DFT results

Compound; Space group; Case; Theory; Remark; Result; experiment
ordered Sn0.5Ge0.5S; Cm; +1.5% biaxial strain in the (001) plane; LDA; doubtful; shortest S nearest-neighbour distance 2.536 Å; -
ordered Ta1.5Nb0.5O5; Pmm2; -; PBE; -; volume per atom 13 Å^3/atom; -
SiC; P63/mmc; -; PBE; -; volume per atom 9 Å^3/atom; SiC (R3m): volume 10.33 Å³/atom (diffraction)
ZrCdCSe; P3m1; +2% uniaxial strain along [0001]; SevenNet-l3i5 (machine-learned potential); without LO-TO splitting; highest-frequency Γ mode without LO–TO splitting 646 cm^-1; -
NbW2HfC4; Pmm2; -; MACE-MPA-0 (machine-learned potential); -; ΔH_f -0.2 eV/atom; -
Ge3SiO8; R-3; -1.2% biaxial strain in the (0001) plane; optB88-vdW; -; theoretical minimum direct band gap 1.820 eV; -
SbNiO3; P4mm; -; PW91; -; theoretical bandgap energy 0.0 eV; -
hcp Fe; P63/mmc; +2.25% biaxial strain in the (10-10) plane, other dimensions held; SevenNet-0 (machine-learned potential); without LO-TO splitting; highest-frequency Γ mode without LO–TO splitting 145 cm^-1; -